Computed values

mercury aluminum telluride HgAl₂Te₄ in I4̄, under an applied pressure of 1 GPa / DFT-LDA / hole effective mass mh* harmonically averaged over directions 0.228 m_e
PdCoSi2 in P4mm / SevenNet-0 (machine-learned potential) (remark: doubtful: it relaxed to a cell whose proportions differ from the given one's by over 8%) / heat of formation -0.48 eV atom⁻¹
ordered PdGe₀.₅Si₀.₅ in P2₁, under biaxial strain of -1.5% in the (100) plane / DFT (PBEsol) / DOS within ~0.2 eV of EF 0.315 states/eV per atom / avg. in-plane stress (+ = tension) -1.852 GPa
V2NbN3 in P-6m2 / DFT (PBEsol) (remark: doubtful: it includes the strain energy of another functional's geometry) / heat of formation -1.53 eV atom⁻¹
rock-salt KCl in Fm-3m / hybrid DFT (HSE06) / theoretical band gap 6.50 eV [measured: band gap 8.5 eV (rock-salt, approximate)]
Ag2InGaSe4 in Ama2 / MACE-MPA-0 (machine-learned potential) / heat of formation -0.39 eV atom⁻¹
IrZrP2 in P4/nmm / DFT (PBE) / density 8.903 g cm⁻³ / average nearest-neighbor distance 2.571 angstrom / lattice parameter a 3.813 angstrom / cell length c 8.860 angstrom / mean distance between the iridium site and the 8 closest atoms 2.556 angstrom
SrCa2Cu3O6 in Cmmm / DFT (PBE) / atomic volume 12.5 Å³/atom
niobium cobalt boride NbCoB in P6̄2m / PET-OMat-S (machine-learned potential) / bulk modulus B0 249 GPa
zinc arsenide Zn₃As₂ in P4₂/nmc / PET-OMat-S (machine-learned potential) (remark: without LO-TO splitting) / highest phonon wavenumber at q = 0 (without LO–TO splitting) 237 1/cm [measured: Zn3As2 (P42/nmc): highest zone-centre phonon 254.5 cm⁻¹ (nanostructure, film, 12 K, micro-Raman)]
WMo in Amm2, +1.5% uniaxial strain along [010] / DFT (PBEsol) / DOS within ~0.2 eV of EF 0.536 states/eV per atom / strain energy per atom 4.374 meV atom⁻¹ / applied uniaxial stress (σ > 0 for tension) 6.057 GPa
Na₃PS₄ in P4̄2₁c / DFT-LDA / static relative permittivity 9.7
thorium titanium boride ThTiB₄ in Cmmm, using the ThVB₄ cell parameters / DFT (PBEsol) (remark: without LO-TO splitting) / highest phonon wavenumber at q = 0 (without LO–TO splitting) 891 1/cm
Ti₂S₂SeTe in P3m1 / PBE+D3(BJ) / atomic volume 20.6 Å³/atom
BaSrTi2O6 in Fm-3m, +1% biaxial strain in the (001) plane / MACE-MPA-0 (machine-learned potential) / strain energy per atom 2.510 meV atom⁻¹ / avg. in-plane stress (+ = tension) 3.105 GPa
cubic La₂O₃, under biaxial strain of +1.6% in the (111) plane / DFT (PBEsol) / theoretical band gap 3.42 eV [measured: La2O3 (C-form, Ia-3): optical gap 5.6 eV (film, onset of strong absorption, UV absorption edge)]
indium gallium arsenide InGa₂As₃ in P6₃mc / DFT (PBE) / atomic volume 25.7 Å³/atom
GeSnO₃ in Pm3̄m / HSE06@PBE / theoretical band gap 3.26 eV
intermetallic RuFe in R3̄m / SevenNet-0 (machine-learned potential) (remark: not the ground state) / lowest ω_opt(Γ) (< 0 if imaginary) 52.97 1/cm
lanthanum iron gallium oxide La₂FeGaO₆ in R3̄, using the La₂FeAlO₆ cell parameters / DFT (PBE) / net spin moment 0.27 μB per atom
ordered Mg₀.₅Cd₀.₅ in Pm3̄m / AM05 / DOS within ~0.2 eV of EF 0.343 states/eV per atom
YSc4InN6 in Cm, +1% biaxial strain in the (100) plane / DFT (PBEsol) / strain energy per atom 2.620 meV atom⁻¹ / avg. in-plane stress (+ = tension) 3.611 GPa
ordered Ge₀.₇₅Si₀.₂₅O₂ in C2/m / rigid-ion Morse (force field) / energy relative to the ordered P2/m structure 0.947 meV atom⁻¹
hafnium tin chloride HfSnCl₈ in P2 / DFT-LDA (remark: doubtful) / conduction-band effective mass 2.83 m_e